First-principles data

PET-OMat-S (machine-learned potential) run on yttrium sesquiselenide (space group C2/m, monoclinic), -1.5% biaxial strain parallel to (001) finished: volume = 29 Å^3/atom
optB88-vdW run on intermetallic Cu3Sn (space group I4/mmm, tetragonal) finished: volume = 15 Å^3/atom [measured: Cu3Sn (Cmcm): volume = 14.29 Å³/atom (293 K, diffraction)]